Simulation summary

Crystal & Symmetry & Case & Functional & Remark & Result & measured \\
\hline
Tl2Mn2VSe4 & C2/m & - & r2SCAN + SOC & - & m$_{L}$(Mn) with the spin axis along [0.09 0 1] 0.022 Bohr magnetons; m$_{orb}$(Mn) for M ∥ b 0.023 Bohr magnetons & - \\
orthorhombic SrCuO$_{2}$ & - & - & r2SCAN shifted to the HSE06 gap & - & Abbe's number 11 & - \\
CaV2Al4 & I4/mmm & - & r2SCAN + SOC & - & magnetocrystalline energy -0.048 meV per magnetic atom & - \\
NbMnNiPt & Pmmm, orthorhombic & - & r²SCAN & - & electric field gradient V$_{zz}$ at Pt 5.05 ×10²¹ V/m²; asymmetry parameter η of the Pt EFG tensor 0.98 & - \\
ordered Hf$_{0.25}$Ti$_{0.75}$O$_{2}$ & P$\bar{1}$, triclinic & chromium replacing hafnium (Cr$_{Hf}$), optimal growth conditions for forming the defect & r2SCAN with HSE06 band edges & - & formation energy with the Fermi level at midgap 0.75 eV & - \\
NaCl-type YS & - & - & rVV10 & - & isotropic shear modulus 42.0 GPa; Young's modulus of a randomly oriented polycrystal 110 GPa; Poisson's ratio (polycrystalline average) 0.305; elastic stiffness c12 27.3 GPa; elastic stiffness c13 27.3 GPa & shear modulus 48.9 GPa (from the elastic constants, on a single crystal), Young's modulus 125.5 GPa (single crystal, isotropic average of ultrasonic single-crystal elastic constants), Poisson's ratio 0.284 (NaCl type, polycrystal), C12 20 GPa \\
MgScGaO4 & Imma & Mg on Sc's site, in the growth that favours it most & r2SCAN with HSE06 band edges & further charges may be stable & formation energy at the VBM for charge state 0 1.20 eV & - \\
La3Mg3AuTl2 & P-62m & 197Au Mössbauer spectrum & r²SCAN & - & Au quadrupole splitting -0.74 mm/s; electric field gradient V$_{zz}$ at Au -6.97 ×10²¹ V/m²; asymmetry parameter η of the Au EFG tensor 0.00 & - \\
Ti$_{3}$GeO$_{8}$ & C222, orthorhombic & - & r²SCAN & - & root-mean-square displacement of Ti along one axis at 298 K 0.063 Å; root-mean-square displacement of Ge along one axis at 298 K 0.059 Å; root-mean-square displacement of O along one axis at 298 K 0.077 Å & - \\
Ga$_{4}$GeSb$_{2}$Te & I$\bar{4}$2m, tetragonal & vacancy on the tellurium sublattice (V$_{Te}$) & HSE & - & transition level ε(+2/0) measured from the VBM 0.26 eV; transition level ε(+2/0) measured down from the CBM 0.65 eV & - \\
TiNiPd$_{6}$ & P4/mmm, tetragonal & - & r2SCAN + SOC & - & anisotropy constant K -0.18 MJ/m³; magnetocrystalline energy -0.13 meV per magnetic atom & - \\
InP0.6875Sb0.3125/GaSb on GaSb(110) & - & - & HSE06 + SOC & - & band offset CBM(GaSb) − CBM(InP$_{0.6875}$Sb$_{0.3125}$) 0.529 eV; calculated E$_{g}$(InP$_{0.6875}$Sb$_{0.3125}$) 0.545 eV & - \\
Sr2TaVO6 & P21/c & - & r2SCAN+U & - & magnitude of the Ta quadrupole coupling constant 884 MHz; highest-frequency Ta NQR line 184 MHz; electric field gradient V$_{zz}$ at V -8.90 ×10²¹ V/m²; asymmetry parameter η of the V EFG tensor 0.14; magnitude of the V quadrupole coupling constant 11.2 MHz; highest-frequency V NQR line 2.39 MHz & - \\
Fe$_{2}$Al$_{3}$ & I4/mmm, tetragonal & - & r2SCAN + SOC & - & anisotropy constant K 0.23 MJ/m³; magnetocrystalline energy 0.045 meV per magnetic atom & - \\
Mg6Ir2Au & P-3m1 & 193Ir Mössbauer spectrum & r²SCAN & - & Ir quadrupole splitting -0.39 mm/s; electric field gradient V$_{zz}$ at Ir -2.54 ×10²¹ V/m²; asymmetry parameter η of the Ir EFG tensor 0.00 & - \\
Sr2Ca6Au & Fm-3m & - & r²SCAN & - & asymmetry parameter η of the Ca EFG tensor 0.00 & - \\
RbGdBeSe3 & Cmcm & - & r2SCAN+rVV10 & - & AFM–PM transition temperature T$_{N}$ 3.4 K & - \\
NiPd$_{3}$S$_{4}$ & P4$_{2}$/m, tetragonal & hole carriers & HSE06 + SOC & - & highest power factor normalised by the relaxation time at room temperature 12 ×10¹⁰ W/(m K² s); highest power factor normalised by the relaxation time at 600 K 25 ×10¹⁰ W/(m K² s); highest power factor normalised by the relaxation time at 900 K 33 ×10¹⁰ W/(m K² s) & - \\
Co$_{3}$B & Pnma, orthorhombic & - & r2SCAN + SOC & - & anisotropy constant K 1.14 MJ/m³; magnetocrystalline energy 0.087 meV per magnetic atom; magnetocrystalline anisotropy field μ₀H_A 2.1 T; hardness parameter κ 0.89; upper limit of the energy product 355 kJ/m³ & - \\
Co$_{2}$Al$_{9}$ (001)/SiC (100) [F$\bar{4}$3m] interface & - & - & r2SCAN+rVV10 with HSE06 band edges & this method failed a lab check: a barrier's change between two metals on one substrate & E$_{c}$ − E$_{F}$ at the interface 1.05 eV; E$_{F}$ − E$_{v}$ at the interface 1.18 eV & - \\
Ni$_{4}$PdCu & C2/m, monoclinic & - & r2SCAN + SOC & - & anisotropy constant K 0.67 MJ/m³; magnetocrystalline energy 0.072 meV per magnetic atom; magnetocrystalline anisotropy field μ₀H_A 3.2 T; hardness parameter κ 1.74; upper limit of the energy product 55 kJ/m³ & - \\
Pd$_{7}$Pt$_{2}$In$_{3}$ & Fmmm, orthorhombic & - & r²SCAN & - & electric field gradient V$_{zz}$ at Pt -7.50 ×10²¹ V/m²; asymmetry parameter η of the Pt EFG tensor 0.13 & - \\
Ag$_{2}$CdZn$_{3}$Ga$_{2}$S$_{8}$ & P1, triclinic & - & r²SCAN & - & square root of the a-axis mean-square displacement of Ag at 298 K 0.141 Å; rms vibrational amplitude of Ag in the b direction at 298 K 0.155 Å; rms displacement of Ag along c at 298 K 0.153 Å; square root of the a-axis mean-square displacement of Cd at 298 K 0.126 Å; rms vibrational amplitude of Cd in the b direction at 298 K 0.127 Å; rms displacement of Cd along c at 298 K 0.120 Å & - \\
MnGa & I4/mmm, tetragonal & - & r2SCAN + SOC & - & orbital moment of Mn for c-axis magnetisation 0.007 Bohr magnetons; Mn orbital moment for magnetization along the a axis 0.008 Bohr magnetons & - \\